First-principles data

CLi4N3PSi (space group #38) / PBEsol / density: 1.444 g/cm^3 / average nearest-neighbor distance: 1.718 angstrom / a-axis length: 5.742 angstrom / b-axis length: 5.998 angstrom / lattice parameter c: 9.406 angstrom / average C nearest-neighbor distance: 1.232 angstrom
chalcopyrite-type zinc silicon phosphide / PBE / K_0: 90 GPa [expt.: bulk modulus = 97.5 GPa (powder)]
MgPbTb (space group #216) / MACE-MPA-0 (machine-learned potential) / volume per atom: 28.9 A^3/atom
Pd (space group Fm-3m) / LDA / volume per atom: 14.1 A^3/atom [expt.: volume = 14.71 Å³/atom (diffraction)]
rock-salt potassium chloride (space group #225), (110) face, 6.6 Å thick / r2SCAN / ionization energy: 5.92 eV [expt.: KCl (Fm-3m): ionisation energy = 8.6 eV (slow-electron absorption)]
A-type Y2O3 (space group P-3m1), Sc substituting for Y, 1 in 18 / PBE / computed max. energy gap near E_F: 4.110 eV / computed HOMO-LUMO gap: 4.110 eV [expt.: undoped Y2O3 (Ia-3): band gap = 5.6 eV (approximate value)]
SbScSe2Te (space group #160), 2D sheet, 1L / PBE+D3(BJ) / average nearest-neighbor distance: 2.803 angstrom / thickness t measured between outermost atomic centres: 6.768 angstrom / a-axis length: 3.990 angstrom
Ti2NbN3 (space group Immm) / PET-OMat-S (machine-learned potential) (remark: without LO-TO splitting) / highest-frequency Γ mode without LO–TO splitting: 549 1/cm
In4ScAlAs4N2 (space group P3m1) / PBEsol / formation energy from the elements: -0.20 eV/atom
YSc3In2N6 (space group C2/m), (100) surface, 9.8 Å film / PBEsol (remark: doubtful: the gap is so narrow that the bands may be crossed or inverted) / computed electronic band gap: 0.02 eV
Hf3O8Zr (space group #115) / PBEsol / a-axis length: 3.570 angstrom / lattice parameter c: 10.31 angstrom
NaMnSb (space group P4/nmm), (100) surface, 10.8 Å film / PBEsol (remark: not the ground state) / work function φ: 3.49 eV
Ba2IrO4 (space group #139), (001) face, 19.6 Å thick / LDA / average nearest-neighbor distance: 2.184 angstrom / distance between the top and bottom atomic planes of the slab: 17.12 angstrom / smallest interatomic separation: 1.981 angstrom
C4Si5Sn (space group #1) / PET-OMat-S (machine-learned potential) / volume per atom: 13.2 A^3/atom
hexagonal perovskite barium vanadium sulfide / SevenNet-0 (machine-learned potential) / formation energy from the elements: -1.38 eV/atom
AsIn2P (space group #166) / PBE / electronic density of states near the Fermi level (within about 0.4 eV): 0.488 states/eV per atom